formula & symmetry & system & functional & heat of formation [eV per atom] & observed \\
\hline
FeSi-type PtGa & - & - & r2SCAN & -0.67 & formation enthalpy = -115 kJ/mol (give or take 0.024, by direct synthesis calorimetry) \\
rhombohedral Li$_3$Sc$_5$S$_8$ & #166 & - & r2SCAN & -2.06 & - \\
Pb3ZrTi2O9 & Pmm2 & - & r2SCAN+U & -2.62 & - \\
SiO2 & C2/m & - & r2SCAN & -3.00 & SiO2 (α): formation enthalpy = -3.146 eV/atom (single crystal, 298.15 K, calorimetry) \\
triclinic Sr$_7$CaCr$_8$O$_{32}$ & #1 & - & r2SCAN & -2.54 & - \\
cubic barium manganite (BaMnO$_3$) & #221 & - & r2SCAN+U & -2.39 & - \\
tetragonal In$_2$SbS & #123 & - & r2SCAN+rVV10 & -0.35 & - \\
Tm2ZnS4 & Pnma & - & r2SCAN & -1.99 & - \\
tetragonal LuScIr$_2$ & #123 & - & r2SCAN & -1.06 & - \\
orthorhombic TiRe$_3$ & #71 & - & r2SCAN & -0.28 & - \\
HfSiO4 & I41/amd & - & r2SCAN+rVV10 & -3.53 & formation enthalpy = -2050.6 kJ/mol, or -3.5422 eV/atom (hafnon (zircon structure), 298 K, drop solution calorimetry) \\
triclinic Au$_8$Sn$_3$ & #2 & - & r2SCAN & -0.03 & - \\
monoclinic CaTe$_2$O$_5$ & #14 & - & HSE06 & -1.63 & - \\
triclinic Sc$_{16}$W$_{16}$PN$_{47}$ & #1 & - & r2SCANh & -1.05 & - \\
hexagonal Th$_2$Ru$_{12}$P$_7$ & #174 & - & r2SCAN & -0.84 & - \\
orthorhombic sodium orthoniobate (Na$_3$NbO$_4$) & #31 & no spin & r2SCAN+U+rVV10 & -2.43 & - \\
rhombohedral ScInO$_3$ & #161 & - & HSE06 & -2.64 & - \\
γ-lithium iron(III) oxide & - & - & r2SCAN+U & -1.95 & LiFeO2 (alloy, Fm-3m): formation enthalpy = -750.7 kJ/mol (solution calorimetry) \\
beta-Mn-type Mo$_3$Al$_2$C & - & - & r2SCAN+rVV10 & -0.20 & - \\
rhombohedral Cd$_{12}$Zn$_4$TeSe$_{15}$ & #160 & - & r2SCAN+rVV10 & -0.73 & - \\
orthorhombic KBa$_2$O & #67 & no spin & r2SCAN+rVV10 & -1.39 & - \\
orthorhombic SnP$_4$O$_{12}$ & #60 & - & r2SCAN & -2.17 & - \\
Hg4TeSeS2 & No. 121 & - & r2SCAN+rVV10 & -0.18 & - \\
orthorhombic ScAlB$_4$ & #65 & - & r2SCAN+rVV10 & -0.54 & - \\